compound; symmetry; case; functional; volume [Å³/atom]; lab value
HfZr2SiO8; Pmmn, #59; -; DFT-PBEsol; 11; -
PbGeSeO6; P312, #149; -0.75% [0001] uniaxial strain; DFT-HSE06; 13; -
Cd5Cu; P4/mmm; -; DFT-PBEsol; 19; -
CuPtNi2Al2; Amm2, #38; +1.6% [001] uniaxial strain; DFT-HSE06; 13; -
Tl2MgFCl3; Immm, #71; -; DFT-r2SCAN; 24; -
Sr2MgPd4Sb3; P-4m2, #115; -; DFT-PBEsol; 22; -
Hf2Ti4AgSb; Pm; -; DFT-r2SCAN; 18; -
Ga3AsTe3; R3m, #160; pressure: 3 GPa; PET-OMAD-S (machine-learned potential); 24; -
Ca2LaInSi; I4mm; -; PET-MAD-S 1.6 (machine-learned potential); 29; -
HfTi2B4; Immm, #71; -; MACE-MPA-0 (machine-learned potential); 10; -
ordered Cd0.5Zn0.5Se; P3m1, #156; (0001)-plane biaxial strain: -2.4%; DFT-PBEsol; 24; -
ZrTiSe2Te2; P3m1, #156; pressure: 3 GPa; r2SCAN+D3(BJ); 24; -
MgCu2SiSe4; Pmn2_1, #31; +1% [010] uniaxial strain; DFT-HSE06; 22; unstrained MgCu2SiSe4 (Pmn21): volume = 21.98 Å³/atom (293 K, diffraction)
Ba3CaAg4Se2Te2F4; I4mm, #107; (001)-plane biaxial strain: +2.4%; SevenNet-l3i5 (machine-learned potential); 24; -
Ni4Cu3Zn; I4/mmm, #139; (100)-plane biaxial strain: -1.6%; MACE-MPA-0 (machine-learned potential); 11; -
In4Pb; P-3m1, #164; -; DFT-r2SCAN; 28; -